Simulation summary

1. ordered InP₀.₅Sb₀.₅ in R3m, #160: PBE lattice constant a 4.450 Å, lattice constant c 21.91 Å
2. hexagonal BaTiS₃ in P6₃/mmc, #194: PBEsol formation energy -1.74 eV per atom
3. CuAl₆ intermetallic in C2/m, #12: PBE calculated band gap 0.00 eV
4. ordered GaTe₀.₅Se₀.₅ in P3m1, #156, freestanding sheet, 1 layer thick: PBE+D3(BJ) (remark: doubtful) electron affinity 4.17 eV
5. ordered W₀.₅Mo₀.₅N(100) surface in Imm2, #44, film thickness 7.1 Å: PBEsol surface energy 2.26 J/m²
6. Li₇Sn₂ intermetallic in Cmmm, #65, neutral antisite Sn on the Li sublattice (SnLi) (site 1 of 6), 36-atom supercell, Li-rich conditions: PET-OMat-S (machine-learned potential) formation energy 2.55 eV
7. epsilon-FeSi-type NiSi(001) surface, film thickness 4.5 Å: PW91 (remark: doubtful) density of states within about 0.2 eV of the Fermi level 0.404 states/eV per atom
8. cadmium tin oxide CdSn₂O₃ in C2/m, #12, (100) surface, film thickness 13.7 Å: PBE calculated smallest direct gap 1.281 eV
9. iron sulfide Fe₂S₃ in R3̄c, #167, (0001) surface, film thickness 6.9 Å: r2SCAN+rVV10 (remark: doubtful) calculated band gap 0.00 eV
10. CoCuAl₂ intermetallic in P4/mmm, #123: PBEsol lattice constant a 2.853 Å, lattice constant c 5.926 Å, density 6.075 g/cm³, mean distance to the nearest neighbour 2.477 Å, shortest distance between two atoms 2.450 Å
11. Ga2SeS in P3m1, sheet, 4 layers: r2SCAN+D4 electron affinity 3.77 eV
12. cadmium palladium silicide CdPd₁₅Si₈ in Cm, #8: PBE density of states within about 0.4 eV of the Fermi level 0.239 states/eV per atom
13. BN in P-6m2, sheet, 1 layer: SCAN calculated band gap 5.24 eV [experiment: BN (P-6m2): optical gap 5.83 eV (film, 1 layer, UV-vis absorption)]
14. 4H-CdI₂, freestanding sheet, 3-layer-thick film: LDA cleavage energy 0.12 J/m²
15. hafnium titanium tin sulfide HfTiSn₂S₈ in C2/m, #12: r2SCAN formation energy -1.02 eV per atom
16. HfSnSi₂O₈ in P1, #1: PBE density 3.426 g/cm³, mean distance to the nearest neighbour 1.759 Å, lattice constant a 5.294 Å, lattice constant b 5.315 Å, lattice constant c 9.541 Å, mean distance from Sn to its 4 nearest neighbours 1.953 Å